Simulation summary

compound & space group & system & method & remark & result & experimental value \\
\hline
AlSb & P6$_3$/mmc & (0001) plane strained biaxially by +2% & r2SCAN meta-GGA & - & lowest zone-center optical phonon frequency (negative if imaginary) 113.0 cm⁻¹ & - \\
3R-WS$_2$ & - & - & GFN1-xTB (tight binding) & doubtful: it relaxed to a cell whose proportions differ from the given one's by over 8% & atomic volume 16.9 Å³ per atom & volume 17.74 Å³/atom (diffraction) \\